First-principles data

| Formula | Space group | System | Method | Remark | Result | experimental value |
|---|---|---|---|---|---|---|
| monoclinic C5 Ge1 Si4 Sn2 | Pm | uniaxial strain ∥ [100]: -2.4% | r²SCAN | - | density of electronic states g(E) within roughly 0.4 eV on either side of the Fermi level 0.085 states/eV per atom; strain energy E$_{s}$ 4.908 meV/atom; uniaxial normal stress (compression negative) -4.759 GPa | - |
| Li3Fe3NiO8 | R-3m | - | GGA-PBEsol | doubtful | mean atomic volume 8.5 Å³ per atom | - |
| trigonal As3 Ga1 In5 P3 | P3m1 | - | HSEsol | - | calculated lowest direct band-gap energy E$_{dir}$ 0.654 eV | - |
| trigonal Mo2 S1 Se2 Te1 | P3m1 | P3m1 ordering, 23% unlike pairs | DFT-LDA | doubtful: it includes the strain energy of another functional's geometry | energy relative to the P3m1 ordering with 31% unlike pairs -7.552 meV/atom | - |
| monoclinic Ni2 Pd1 Pt1 Si4 | Pm | (010) plane strained biaxially by -1.2% | GGA-PBE | - | calculated band-gap energy 0.00 eV | - |
| trigonal Hf1 S1 Se1 | P3m1 | +4.5% shear deformation between [1$\bar{1}$00] and [0001] | HSE | - | calculated lowest direct band-gap energy E$_{dir}$ 2.398 eV | - |
| monoclinic Al1 Ga1 N3 Y1 | Cm | - | PET-OMAD-S (machine-learned potential) | - | ΔH$_{f}$ -1.22 eV atom⁻¹ | - |
| tetragonal Pb1 Sb1 | P4/mmm | - | PET-OMat-S (machine-learned potential) | without LO-TO splitting | top zone-centre optical mode 82 cm^-1 | - |
| rhombohedral Hf2 O8 Si1 Zr1 | R3m | - | GGA-PBE | doubtful | directionally averaged hole effective mass (harmonic mean) 1.421 m0 | - |
| zinc-blende GaAs | F-43m | - | GFN1-xTB (tight binding) | - | mean atomic volume 24.1 Å³ per atom | volume = 22.59 Å³/atom (diffraction) |
| hexagonal Cl3 Rb1 V1 | P6$_{3}$/mmc | - | GGA-PBE | - | magnetic moment per atom 0.60 μ_B/atom | - |
| BiTaSe4 | Cmmm | - | GGA-PBEsol | - | mean atomic volume 27.5 Å³ per atom | - |